Calculated properties

crystal  symmetry  case  method  remark  result  experimental value
LuHfPd2  #6  -  r²SCAN  -  DOS within ~0.4 eV of E_F 0.568 states/eV per atom; E_mix (ref. LuPd and HfPd, both Cmcm) 21.04 meV/atom  -
Y3LuCo4C4  #121  -  GGA-PBEsol  -  incompressibility 152 GPa  -
ZnAl2HfO6  R3  -  HSE06  -  theoretical band gap E_g 6.1 eV  -
MgBeSi2P4  #82  -  LDA  -  harmonic mean of the directional hole effective masses 0.364 m0  -
MgBi4O8  #2  -2% biaxial strain in the (001) plane  PET-OMAD-S+D3(BJ) (machine-learned potential)  -  average volume per atom 14 Å³ per atom  -
WP2  #12  +5.4% shear strain between [100] and [010]  r²SCAN  -  DOS within ~0.2 eV of E_F 0.265 states/eV per atom; direction-averaged Drude plasma frequency 2.825 eV; orientationally averaged ρλ figure of merit 28.29 10⁻¹⁶ Ω m²; energy difference ΔE with respect to the unstrained lattice 16.33 meV/atom; σ_shear 6.609 GPa  -
Ge2STe3  Cm  -  r2SCAN+D3(BJ)  -  crystallographic density D_x 4.596 g cm⁻³; mean nearest-neighbour distance 2.424 angstrom; lattice parameter a 11.57 angstrom; cell parameter along the b axis 6.392 angstrom; c 6.654 angstrom; interaxial angle β in the conventional cell 124.7 degrees  -
Sn3Se4Te2  #164  -0.8% uniaxial strain along [11-20]  rVV10  without LO-TO splitting  highest optical phonon frequency at Γ 208 1/cm  -
TiPd3Si8  #221  -  MS-B86bl  -  average volume per atom 17 Å³ per atom  -
KLiCu2Br4  #23  -  HSE06  without LO-TO splitting  highest optical phonon frequency at Γ 300 1/cm  -
PbMgSSe  #12  -  LDA  -  average volume per atom 22 Å³ per atom  -
Cu2ZnSiSe2Te2  #5  -  r²SCAN  -  electron effective mass m* 0.11 m0  -
BiNO2F6  #65  at 1.5 GPa  rVV10  -  average volume per atom 13 Å³ per atom  -
SrNiSO6  P312  -  HLE16  doubtful  average high-frequency dielectric constant 6.546; static refractive index n(0) averaged over directions 2.558  -
B2PAs  #115  -  DSH  -  theoretical smallest direct gap 2.010 eV  -
coesite (SiO2)  -  +2.4% biaxial strain in the (100) plane, other dimensions held  PET-OMAD-S (machine-learned potential)  -  energy difference ΔE with respect to the unstrained lattice 9.040 meV/atom; ⟨σ_∥⟩ (tension positive) 5.091 GPa  -
Y2Mn3RuSi4  #21  -  r²SCAN  -  formation energy from the elements -0.7 eV/atom  -
MgSiS3  R-3  -  HSE06+D3  -  crystallographic density D_x 2.844 g cm⁻³; mean nearest-neighbour distance 2.323 angstrom; lattice parameter a 5.963 angstrom; c 16.90 angstrom; average distance from the Mg site to its 3 nearest neighbors 2.484 angstrom  -
ZrZn5  #65  -  GGA-PBEsol  -  incompressibility 104 GPa  -
Ta2Co3Cu  #166  +4.5% shear strain between [0001] and [1-100]  HSE06  without LO-TO splitting  highest optical phonon frequency at Γ 425 1/cm  -
Sc2NiAg  #225  -  r²SCAN  -  DOS within ~0.2 eV of E_F 0.721 states/eV per atom; ⟨v_F⟩ 5.120 10⁵ m/s  -
HfWSi2C4  #156  -  GGA-PBEsol  doubtful: the cell is unstable against strain in DFT  C11 325.8 GPa; C12 109.1 GPa; C13 134.2 GPa; C33 405.4 GPa; C44 -18.58 GPa  -
Heusler YCu2In  Fm-3m  -  HSE06  -  average volume per atom 18 Å³ per atom  volume = 17.98 Å³/atom (diffraction)
YNiP2  #119  -  WC  -  DOS within ~0.2 eV of E_F 0.318 states/eV per atom; ⟨v_F⟩ 6.029 10⁵ m/s  -
TiPdZnIn  #216  -  GGA-PBEsol  without LO-TO splitting  highest optical phonon frequency at Γ 197 1/cm  -
CaSc2Pd3  #123  -  LDA  -  formation energy from the elements -0.9 eV/atom  -
MgCd3Zn2Se6  #156  +1.6% biaxial strain in the (11-20) plane  PET-OMat-S (machine-learned potential)  -  average volume per atom 28 Å³ per atom  -
LaCoIn5  #123  -  GGA-PBEsol  -  lattice parameter a 4.589 angstrom; c 7.556 angstrom; crystallographic density D_x 8.055 g cm⁻³; mean nearest-neighbour distance 2.855 angstrom  a = 4.639, c = 7.615 Å
In3Ga5Se5S3  #156  -  rVV10  -  electron effective mass m* 0.08 m0  -
Ag3C3N3Te2S  #8  -  r²SCAN  -  formation energy from the elements 0.3 eV/atom  -
M'-type GdTaO4  -  -2% biaxial strain in the (001) plane  PET-OMat-S (machine-learned potential)  -  softest optical mode frequency at q = 0 (negative if unstable) 104.5 1/cm  -
CaSb2ZrO6  R3  -  MACE-MPA-0 (machine-learned potential)  -  polycrystalline shear modulus in the Voigt-Reuss-Hill approximation 21.18 GPa; E_Hill 55.22 GPa; C11 106.6 GPa; C12 55.96 GPa; C13 16.12 GPa; C33 62.80 GPa  -